DFT results

SbAsTe3 (space group C2/m); r²SCAN+rVV10; average volume per atom 31.1 A^3/atom
Cs2MgTe2 (space group Ibam); r²SCAN+rVV10; formation energy from the elements -1.29 eV/atom
Dy5Os2O12 (space group C2/m); r2SCAN (remark: 4f moments left out); largest site-resolved magnetic moment 0.71 μ_B; saturation magnetization 0.00 T; energy by which FM order is favored over the best competing order -26 meV per magnetic atom
Nb8O (space group Fmmm), (311)-oriented surface; r2SCAN; vacuum work function 3.77 eV
Pt2GaO6 (space group P4_2/mnm); PBEsol; density ρ 9.79 g/cm3; energy relative to the most stable decomposition products -15 meV per atom; total DOS at the Fermi energy 0.57 per eV per atom
Pd3Te2 (space group Cmcm); r2SCAN; bulk modulus B 115 GPa
TiVAl2 (space group I4/mmm), (112)-oriented surface; PBEsol; vacuum work function 4.52 eV
YAgTh2Te6 (space group C2/m); r²SCAN+D4; formation energy from the elements -1.26 eV/atom
CaSnN2 (space group Pna2_1); r²SCAN+rVV10; net spin moment 0.00 μB/atom
Cu6GaGe (space group P4/mmm); r2SCAN; formation energy from the elements -0.03 eV/atom
Y6Ge2SiS14 (space group P3); r2SCAN; density ρ 3.93 g/cm3; energy relative to the most stable decomposition products 26 meV per atom; energy of cohesion 5.14 eV/atom
KIr3B2 (space group P-3c1); r²SCAN+rVV10; formation energy from the elements 0.20 eV/atom
MgHfN2 (space group I4_1/amd), H_i; a hydrogen-like model (on r²SCAN's band mass) (remark: a hydrogen-like estimate); defect donor level below the conduction band edge 0.00 eV; deepest defect level measured from the nearest band edge 0.00 eV
Mg2CdSb2 (space group Ibca), temperature: 300, doping: 20; r2SCAN; N_v*K* for electrons (n = 10²⁰ cm⁻³, T = 300 K) 1.8; n-type PF_best/PF_worst at 300 K and the optimal doping for the best axis 1.6; Fermi surface complexity factor at 300 K for a hole concentration of 10²⁰ cm⁻³ 1.9; ratio of the maximum p-type power factor along the best axis to the worst-axis power factor at the same carrier concentration and 300 K 1.1
Li3LaN2 (space group Pmc2_1), (111)-oriented surface; r2SCAN; surface energy σ 1.00 J m-2
PbCu2O2 (space group C2/c); r2SCAN; calculated band gap 0.85 eV [experiment: band gap = 1.7 eV (powder, optical measurement)]
Ti4Hg2InC3 (space group P3m1); r2SCAN; average volume per atom 14.7 A^3/atom
SrSc4Ru4 (space group P4/nmm); r2SCAN; modulus of rigidity 24 GPa; modulus of elasticity 64 GPa
spinel Y2CdS4 (space group Fd-3m); r2SCAN; formation energy from the elements -1.95 eV/atom
K2Mg4TiF14 (space group C2/m); HSE06; calculated E_g^dir 6.46 eV
Hf5ZrS8 (space group Cm); r2SCAN; modulus of rigidity 55 GPa; modulus of elasticity 140 GPa
Nb5V7O30 (space group P2), (010)-oriented surface, against: Si; band alignment (HSE06, as a correction to r²SCAN+rVV10); ΔE_c vs Si (HSE06) -2.38 eV; hole barrier height from Si (HSE06) 4.19 eV; minimum band offset relative to silicon (HSE06) -2.38 eV
BiPO4 (space group I4_1/a); r2SCAN; net spin moment 0.00 μB/atom
Zr3Pd4P3 (space group Pnma); r2SCAN; net spin moment 0.00 μB/atom